DFT results

B1 lead monoselenide was studied in r2SCAN meta-GGA, where its electron-phonon coupling strength calculated with r2SCAN at a hole concentration of 0.05 per atom equals 0.42, its r2SCAN logarithmically averaged phonon energy ħω_log at a doping of 0.05 holes per atom equals 8.7 meV, its r2SCAN-based critical temperature for superconductivity in anisotropic theory under p-type doping of 0.05 holes per atom equals 0.6 K and its r2SCAN superconducting transition temperature at a doping of 0.05 holes per atom equals 0.5 K. the barium bismuth oxide BaBi$_{2}$O$_{6}$ (P$\bar{3}$1m) was studied in r²SCAN+rVV10, where its magnetic moment per atom equals 0.00 Bohr magnetons per atom. the thorium cobalt carbide Th$_{2}$CoC (Cmcm) was studied in r2SCAN meta-GGA, where its calculated energy gap equals 0.00 eV. Within r²SCANh, Ag$_{2}$CdSiSe$_{4}$ (I$\bar{4}$2m) is found to have a calculated smallest direct gap of 1.46 eV, a calculated band gap with SOC of 1.37 eV, a mass per unit volume of 5.44 g/cc and an energy relative to competing phases of 15 meV atom⁻¹. the sodium lithium magnesium chloride NaLiMgCl$_{4}$ (Imma) was studied in HSE06 hybrid DFT, where its volume equals 23.0 A^3/atom. Within r2SCAN meta-GGA, the lanthanum cobalt germanide LaCoGe (P4/nmm) is found to have a shear modulus of 34 GPa and a Young's modulus of 87 GPa. Within r²SCAN+DMFT at 600 K with a fixed double counting, paramagnetic, with an assumed rate for phonons, Mn$_{6}$FeRh intermetallic (P4/mmm) is found to have a DMFT resistivity at 600 K of 116 μΩ cm and a Seebeck coefficient S of the paramagnetic phase at T = 600 K from DMFT of 0.0 μV/K. Bi4As3Se (Pm) was studied in DFT (PBEsol), where its compression modulus equals 52 GPa. Within r2SCAN meta-GGA, Al2SiO4F2 (Pnma) is found to have a κ$_{L}$ along the highest-κ direction at 300 K (r2SCAN, BTE) of 26.52 W m-1 K-1. CdInAsS (R3m) was studied in HSE06 hybrid DFT, where its calculated energy gap equals 0.86 eV. the mercury indium telluride HgIn$_{4}$Te$_{3}$ (P2/c) was studied in r²SCAN+rVV10, where its mass per unit volume equals 7.37 g/cc, its energy relative to competing phases equals 42 meV atom⁻¹, its cohesive energy E$_{c}$ equals 2.63 eV atom⁻¹ and its Fermi-level density of states equals 0.31 per eV per atom. Within r²SCAN+rVV10, a (21$\bar{3}$0) slab of sodium zinc antimonide NaZn$_{4}$Sb$_{3}$ (P6$_{3}$/mmc) is found to have an E$_{surf}$ of 0.51 J m-2. Within DD-r²SCANH with spin-orbit coupling, Zn3Ti2O7 (Cmc21) is found to have a smallest vertical gap relative to the band gap E$_{g}$, both from DD-r2SCANH of 0.06 eV. the titanium telluride Ti$_{3}$Te$_{2}$ (I4/mmm) was studied in r²SCAN+D4, where its shear modulus equals 30 GPa and its Young's modulus equals 74 GPa. Within r2SCAN meta-GGA, verbeekite (palladium diselenide) is found to have a mass per unit volume of 6.96 g/cc, an energy relative to competing phases of -36 meV atom⁻¹ and a cohesive energy E$_{c}$ of 3.37 eV atom⁻¹. As measured, PdSe2 (distorted pyrite-type orthorhombic, Pbca) has a density of 6.77 g/cm³. ScTi2O5 (Cmcm) was studied in r2SCAN meta-GGA, where its compression modulus equals 179 GPa. Within r2SCAN meta-GGA, Ca$_{2}$ZnGa$_{3}$ intermetallic (Cm) is found to have a heat of formation of -0.55 eV atom⁻¹. Cu$_{2}$CoSiO$_{5}$ (C2/m) (temperature: 300) was studied in HSE06 hybrid DFT (remark: without scattering by spins), where its lattice thermal conductivity (LTC) along the highest-LTC direction, HSE06-BTE, 300 K equals 4.29 W m-1 K-1, its average isotopically pure lattice thermal conductivity at 300 K (BTE, HSE06) equals 2.92 W m-1 K-1, its a-axis lattice thermal conductivity at 300 K (BTE, HSE06) equals 2.86 W m-1 K-1, its phononic thermal conductivity κ$_{ph}$ parallel to the crystallographic b axis at 300 K from the BTE at the HSE06 level equals 2.77 W m-1 K-1 and its HSE06 lattice thermal conductivity κ$_{lat}$ in the c direction at 300 K from the phonon Boltzmann equation equals 4.13 W m-1 K-1. chalcopyrite copper gallium ditelluride (I$\bar{4}$2d) was studied in Boltzmann equation in r²SCAN+rVV10, where its off-diagonal fraction κ$_{OD}$/κ$_{L}$ at 300 K (BTE, r2SCAN) equals 1.21 %, its lattice thermal conductivity anisotropy ratio κ$_{max}$/κ$_{min}$ at 300 K (BTE, r2SCAN) equals 1.00, its smallest eigenvalue of the κ$_{L}$ tensor at 300 K (r2SCAN-BTE) equals 13.14 W m-1 K-1, its mean fractional phonon linewidth at T = 300 K from r²SCAN Boltzmann transport calculations equals 1.00 % and its Tr(κ$_{L}$)/3 at 300 K from DFT (r2SCAN) and the Boltzmann transport equation equals 13.15 W m-1 K-1. Experimentally, it has a thermal conductivity of 7.4 W/(m K) (300 K). Within r2SCAN meta-GGA, orthorhombic sodium tetrahydridoborate is found to have a volume of 8.9 A^3/atom. Within r2SCAN meta-GGA, ZrCoGa intermetallic (P$\bar{6}$2m) is found to have a heat of formation of -0.53 eV atom⁻¹. the tin selenide Sn$_{5}$Se$_{6}$ (C2/m) was studied in the bands' velocities (r²SCAN, with PBEsol's spin-orbit correction), where its unscreened plasma frequency (r2SCAN, spin-orbit corrected where applicable) equals 2.66 eV. the barium nickel fluoride BaNi$_{2}$F$_{6}$ (P$\bar{3}$1m) was studied in r2SCAN meta-GGA (remark: the magnetic order is undecided), where its largest atomic magnetic moment equals 1.72 μB, its volume magnetization μ$_{0M}$ equals 0.34 T and its energy of the lowest non-ferromagnetic order relative to the ferromagnetic state equals 0.0 meV per magnetic atom. Within r2SCAN meta-GGA, Zn4In2O7 (P63/mmc) is found to have a heat of formation of -1.64 eV atom⁻¹. DyRuGa$_{3}$ intermetallic (Pm$\bar{3}$m) was studied in r2SCAN meta-GGA, where its width of the hyperbolic energy window equals 0.00 eV, its C* value in CIELAB colour space equals 4, its L* value equals 78, its a* value equals -2, its CIE b* equals 3 and its plasma energy (minimum over polarisation directions) equals 3.52 eV. A (20$\bar{2}$1) slab of iron indium silicide Fe$_{3}$InSi$_{2}$ (P6/mmm) was studied in r2SCAN meta-GGA, where its E$_{surf}$ equals 1.63 J m-2. perovskite CaCrO$_{3}$ was studied in DFT (PBEsol), where its volume equals 10.2 A^3/atom. chromium orthophosphate (CrPO$_{4}$) (Cmcm) (temperature: 600) was studied in Boltzmann equation in PET-OMat, on a structure that the potential relaxed and DFT didn't, where its proportion of lattice thermal conductivity due to interband phonon tunnelling at 600 K (Boltzmann transport, machine-learned interatomic potential) equals 2.97 %, its 4-phonon scattering normalised by total scattering for heat-transporting modes at 600 K (phonon Boltzmann equation, MLFF) equals 6.3 %, its phonon mean free path at 50% cumulative lattice thermal conductivity at 600 K (BTE, machine-learning potential) equals 25.1 nm, its MLIP lattice thermal conductivity in the a direction at 600 K from the phonon BTE equals 14.34 W m-1 K-1, its BTE-calculated LTC along the b axis at 600 K using a machine-learning force field (MLFF) equals 10.95 W m-1 K-1 and its phonon thermal conductivity along the c axis at 600 K from the BTE with an ML potential equals 10.81 W m-1 K-1. Within r2SCAN meta-GGA, the (10-11) surface of Au4In3Pb3 (P3m1) is found to have an E$_{surf}$ of 0.60 J m-2. Within r²SCAN+rVV10, La$_{3}$Sb$_{2}$S (Fddd) is found to have a mass per unit volume of 6.08 g/cc, an energy relative to competing phases of 32 meV atom⁻¹, a cohesive energy E$_{c}$ of 5.36 eV atom⁻¹ and a Fermi-level density of states of 0.34 per eV per atom. the hafnium nitride Hf$_{3}$N (R$\bar{3}$c) was studied in r2SCAN meta-GGA, where its width of the hyperbolic energy window equals 0.00 eV, its C* value in CIELAB colour space equals 1, its L* value equals 75, its a* value equals -1, its CIE b* equals 1 and its plasma energy (minimum over polarisation directions) equals 2.55 eV. Ti2CN (R-3m) was studied in r2SCAN meta-GGA, where its volume equals 9.8 A^3/atom.